Computed values

## tetragonal Mo2CrSiN2 (space group P4mm, no. 99)
PBEsol results
average volume per atom: 11 Å³/atom

## cubic Ag3Pt (space group Pm-3m, no. 221)
AM05 results
average volume per atom: 16 Å³/atom

## trigonal CoRbO6Br (space group P312, no. 149)
r²SCAN results
average volume per atom: 14 Å³/atom

## cubic AlFeLa2Se6 (space group Fm-3m, no. 225)
PBEsol results
average volume per atom: 22 Å³/atom

## tetragonal Ga2NiCo (space group P4/mmm, no. 123), P4/mmm site ordering, fraction of unlike pairs = 11%
MACE-MPA-0 (machine-learned potential) results
average volume per atom: 12 Å³/atom

## Ge4SSe2Te (space group P2/m), at 4.5 GPa
vdW-DF3-opt1 results
average volume per atom: 21 Å³/atom

## TaNiSi2 (space group Cmcm)
PBEsol results
remark: doubtful: it relaxed to a cell whose proportions differ from the given one's by over 8%
average volume per atom: 13 Å³/atom

## Rb4HfSe4 (space group I-42m)
MACE-MPA-0 (machine-learned potential) results
average volume per atom: 51 Å³/atom

## cubic SnCuCo2 (space group Fm-3m, no. 225)
r2SCAN+rVV10 results
average volume per atom: 13 Å³/atom

## orthorhombic AlPt2 (space group Pmma, no. 51), +3% isotropic strain within the (001) plane
PBEsol results
average volume per atom: 15 Å³/atom

## tetragonal AgNb (space group P4/nmm, no. 129)
SCAN results
average volume per atom: 18 Å³/atom

## orthorhombic Cu2Gd (space group Imma, no. 74), +1.5% isotropic strain within the (001) plane
r²SCAN results
average volume per atom: 18 Å³/atom

## Sn3CGe2 (space group P-4m2), +1.5% uniaxial strain along [001]
r²SCAN results
average volume per atom: 24 Å³/atom

## Mo6SnPb (space group Pm-3)
MACE-MPA-0 (machine-learned potential) results
average volume per atom: 17 Å³/atom

## orthorhombic PbCs2Te2 (space group Ibam, no. 72), +2.4% isotropic strain within the (001) plane
PBEsol results
average volume per atom: 51 Å³/atom

## Sr4Al6O12Te (space group I-43m)
MACE-MPA-0 (machine-learned potential) results
average volume per atom: 19 Å³/atom

## monoclinic NiRu3W2 (space group Cm, no. 8)
PBEsol results
average volume per atom: 14 Å³/atom

## trigonal TiNb3C2N2 (space group P3m1, no. 156)
r²SCAN results
average volume per atom: 11 Å³/atom

## tetragonal Co6TiTa (space group I4mm, no. 107)
rSCAN results
average volume per atom: 12 Å³/atom

## YNbGe (space group I4/mmm)
BEEF-vdW results
average volume per atom: 21 Å³/atom

## triclinic IAtCl2 (space group P-1, no. 2)
HSE06+D3(BJ) results
average volume per atom: 34 Å³/atom

## trigonal Co2TiSi6 (space group P-3m1, no. 164), -3% isotropic strain within the (11-20) plane
PBEsol results
average volume per atom: 13 Å³/atom

## tetragonal InPd7 (space group I4/mmm, no. 139), at 2.5 GPa
r²SCAN results
average volume per atom: 15 Å³/atom

## tetragonal Pt3Mn (space group P4/mmm, no. 123)
PBEsol results
remark: not the ground state
average volume per atom: 14 Å³/atom
experimental value: Pt3Mn (Pm-3m): volume 14.80 Å³/atom (diffraction)

## monoclinic In4N2PSb (space group Cm, no. 8)
r2SCAN+rVV10 results
average volume per atom: 22 Å³/atom

## W2RuPt9 (space group P4/mmm)
r2SCAN-L results
average volume per atom: 16 Å³/atom

## rock-salt indium arsenide, at 1 GPa
vdW-DF-C09 results
average volume per atom: 23 Å³/atom
experimental value: InAs (F-43m) at ambient pressure: volume 27.79 Å³/atom (diffraction)

## SrLa2ZrO6 (space group R-3)
PBEsol results
average volume per atom: 16 Å³/atom

## tetragonal AgPd8 (space group I4/mmm, no. 139)
r²SCAN results
average volume per atom: 15 Å³/atom

## rhombohedral Pb2Ir3Sc2 (space group R3m, no. 160)
r²SCAN results
average volume per atom: 19 Å³/atom

## fcc Ar (space group Fm-3m)
HSE06+D3 results
remark: doubtful: two programs disagree under rVV10
average volume per atom: 43 Å³/atom

## rhombohedral ZnHgMg3S5 (space group R3m, no. 160), +0.5% isotropic strain within the (11-20) plane
HSE06 results
average volume per atom: 23 Å³/atom